First-principles data

Ge1 Se1 Sn2 Te2 (P3m1)
functional: optB86b-vdW
calculated width of the largest electronic gap close to EF: 0.377 eV
calculated E_gap (HOMO-LUMO): 0.377 eV

As2 Cu3 K2 Rb1 (R-3m), point defect Sn_As, 1 in 8
functional: r2SCAN50
remark: doubtful
calculated width of the largest electronic gap close to EF: 2.638 eV
calculated E_gap (HOMO-LUMO): 2.638 eV

germanium(IV) sulfide (I-42d), point defect Ru_Ge, 1 in 10
functional: r2SCAN+D3(BJ)-ATM
calculated width of the largest electronic gap close to EF: 0.700 eV
calculated E_gap (HOMO-LUMO): 0.700 eV
observed: undoped GeS2 (phase not stated): band gap 3.4 eV

Ca2 I6 Mn1, neutral point defect Mn_Ca in a sheet, 36-atom cell
functional: DFT (r2SCAN)
calculated width of the largest electronic gap close to EF: 2.890 eV
calculated E_gap (HOMO-LUMO): 2.890 eV

alpha-zinc orthovanadate, point defect W_Zn (site 2 of 2), 1 in 6
functional: mBEEF
calculated width of the largest electronic gap close to EF: 1.871 eV
calculated E_gap (HOMO-LUMO): 0.000 eV
observed: undoped Zn3V2O8 (Cmce): band gap 2.96 eV (powder, UV-vis absorption edge with integrating sphere)

rhombohedral barium bismuthate (R-3), point defect Y_Bi (site 1 of 2), 1 in 6
functional: hybrid DFT (HSE06)
calculated width of the largest electronic gap close to EF: 1.420 eV
calculated E_gap (HOMO-LUMO): 1.420 eV

ordered Mg0.25Cd0.75Se0.25Te0.75 (R3m), neutral point defect V_Te (site 3 of 3), 32-atom cell
functional: GW (G₀W₀@r2SCAN)
calculated width of the largest electronic gap close to EF: 1.313 eV
calculated E_gap (HOMO-LUMO): 1.313 eV

Ba2 Pd4 S7 Sb1 (P1), far pair
functional: HISS
calculated width of the largest electronic gap close to EF: 0.236 eV
calculated E_gap (HOMO-LUMO): 0.236 eV
maximum local spin moment: 0.047 μB

Ba2 Nb1 O6 Tl1 (I4/m)
functional: DFT (r2SCAN)
calculated width of the largest electronic gap close to EF: 2.588 eV
calculated E_gap (HOMO-LUMO): 2.588 eV

ordered ZnS0.75Te0.25 (Cm), neutral point defect V_Te (site 1 of 2), 32-atom cell
functional: B3PW91
calculated width of the largest electronic gap close to EF: 2.284 eV
calculated E_gap (HOMO-LUMO): 2.284 eV

chalcopyrite magnesium silicon arsenide, point defect Cl_As, 3.12% Cl
functional: DFT (LDA)
remark: doubtful: the moment doesn't fit the electron count, so bands are partly filled on this k-mesh
calculated width of the largest electronic gap close to EF: 0.607 eV
calculated E_gap (HOMO-LUMO): 0.000 eV
observed: undoped MgSiAs2 (I-42d): band gap 1.83 eV

carbon nitride imide (HC2N3)
functional: hybrid DFT (HSE06)
calculated width of the largest electronic gap close to EF: 6.129 eV
calculated E_gap (HOMO-LUMO): 6.129 eV

MgTiTa2O8 (C2)
functional: hybrid DFT (HSE06)
calculated width of the largest electronic gap close to EF: 4.545 eV
calculated E_gap (HOMO-LUMO): 4.545 eV

Ru3 Sb2 Ti2 (R3m), neutral point defect V_Ti (7-fold site), 28-atom cell
functional: hybrid DFT (HSE06)
calculated width of the largest electronic gap close to EF: 0.702 eV
calculated E_gap (HOMO-LUMO): 0.000 eV

Cs1 O8 P2 Ta1 (C2/m), point defect F_O (site 2 of 3), 1 in 24
functional: DFT (LDA)
calculated width of the largest electronic gap close to EF: 3.478 eV
calculated E_gap (HOMO-LUMO): 0.000 eV

galena (lead(II) sulfide) (Fm-3m)
functional: M06-HF
calculated width of the largest electronic gap close to EF: 5.344 eV
calculated E_gap (HOMO-LUMO): 5.344 eV
observed: band gap 0.4 eV (298 K)